Compound & Space group & Case & Functional & Remark & Result & experimental value \\
\hline
ZrS2 & P63mc & +3% uniaxial strain along [11-20], other dimensions held & rVV10 & without LO-TO splitting & highest Γ-point phonon frequency 320 cm-1 & unstrained ZrS2 (1T trigonal (phase I), P-3m1): highest zone-centre phonon = 332.7 cm⁻¹ (powder, Raman scattering) \\
ordered Mg$_{1.5}$Zn$_{0.5}$YSi$_{2}$ & Fmmm & - & r²SCAN-L & - & density of electronic states g(E) within roughly 0.4 eV on either side of the Fermi level 0.304 states/eV per atom & - \\
BN & F$\bar{4}$3m & [111] axis strained uniaxially by +3.6% & DFT (LDA) & - & computed direct band gap 7.726 eV & BN (hexagonal (h-BN), P63/mmc): smallest direct gap = 6.45 eV (film, doped, 300 K, photocurrent excitation spectroscopy) \\
TaNbPt & Fmmm & on the lattice of TaNbCo & DFT-PBEsol & - & computed band gap E$_{g}$ 0.00 eV & - \\
Ga$_{3}$BP$_{3}$Sb & P3m1 & - & DFT-PBEsol & - & mean atomic volume 19.6 Å^3/atom & - \\
ordered Mg$_{0.5}$Zn$_{0.5}$O & P$\bar{4}$m2 & biaxially strained by -3% in the (001) plane & DFT-r2SCAN & - & mean atomic volume 11.6 Å^3/atom & - \\
Li4NCl & R-3m & +0.5% biaxial strain in the (0001) plane & DFT-PBEsol & - & a 3.630 angstrom; length of lattice vector c 19.59 angstrom; density ρ 1.721 g/cc; nearest-neighbor distance averaged over all atoms 2.070 angstrom; shortest bond length from N to its first coordination sphere 1.901 angstrom; longest N–neighbour distance in the first coordination sphere 2.108 angstrom & unstrained Li4NCl (R-3m): a = 3.661, c = 19.743 Å (powder X-ray diffraction) \\
Hf$_{2}$V$_{3}$Pt & R$\bar{3}$m & - & OFR2 & - & mean atomic volume 16.0 Å^3/atom & - \\